Computed values

Within LDA (VWN), Na4Br3Cl (Pm-3m) is found to have an effective mass of electrons of 0.32 m0.
Cs2SnGeI6 (P4/m) was studied in DFT-r2SCAN, where its computed bandgap equals 0.3 eV. Experimentally, Cs2SnGeI6 (alloy, R3m) has a band gap of 1.5 eV (film, optical absorption).
Within DFT-PBEsol, LaIrSi3 (I4mm) (-3% biaxial strain in (001), no Poisson relaxation) is found to have a near-Fermi-level density of states (DOS, window half-width ≈ 0.2 eV) of 0.308 states/eV per atom, an energy difference ΔE with respect to the unstrained lattice of 32.34 meV/atom and a direction-averaged in-plane stress σip (positive for tension) of -10.38 GPa.
Within DFT-PBE, YScB2O6 (R-3) (under biaxial strain of +1% in the (0001) plane) is found to have a perpendicular strain ε⊥ along the (0001) normal of -1.133 %.
Within PBE+rVV10L, BaSrZr2S6 (P-6m2) is found to have a mean atomic volume of 25 Å³ per atom.
TiNbO4 (R-3m) was studied in DFT-PBEsol, where its a equals 3.465 angstrom, its c-axis length equals 16.72 angstrom, its crystal density equals 5.867 g/cc and its average nearest-neighbour interatomic distance equals 2.098 angstrom.
CaGa2S4 (Cccm) (+1.5% strain applied along the [100] axis) was studied in DFT-PBEsol, where its computed minimum direct band gap equals 2.700 eV. Measurements on unstrained CaGa2S4 (orthorhombic, Fddd) find a band gap of 4.2 eV.
YScIn2N4 (Pm) (under biaxial strain of +3% in the (001) plane) was studied in DFT-PBEsol, where its computed bandgap equals 1.0 eV.
MoSTe (R3m) was studied in AM05, where its computed bandgap equals 0.3 eV.
A nanosheet of In3Al2GaSe6 (+0.75% uniaxial strain along the shortest lattice vector) was studied in DFT-PBE (remark: doubtful), where its EA equals 4.5 eV.
GaB3N3As (Pmm2) was studied in GFN1-xTB (tight binding) (remark: without LO-TO splitting), where its top zone-centre optical mode equals 1166 1/cm.
Within DFT (LDA), HfSnO4 (Cmmm) (-0.8% biaxial strain in the (100) plane) is found to have an energy difference ΔE with respect to the unstrained lattice of 2.911 meV/atom and a direction-averaged in-plane stress σip (positive for tension) of -4.689 GPa.
Within PET-OMAD-S (machine-learned potential), SnGeTe2 (R-3m) (under +2.25% shear between [1-100] and [0001]) is found to have an energy difference ΔE with respect to the unstrained lattice of 2.225 meV/atom and a σ_shear of 1.117 GPa.
GeBi2Sb2Te7 (P3m1) (under biaxial strain of +1% in the (0001) plane) was studied in HSE06@PBE (remark: doubtful: the step to a band edge, which was taken from another method's bands, may not hold here), where its computed bandgap equals 0.4 eV.
Within DFT (LDA), RbYAl8 (C2/m) (using the KYAl8 cell parameters) is found to have an average nearest-neighbour interatomic distance of 2.696 angstrom and an average Rb-site bond length (22 nearest neighbors) of 3.653 angstrom.
Within PBE+U, K2Fe4O7 (P-31m) is found to have a total magnetic moment per atom of 0.0 μB per atom.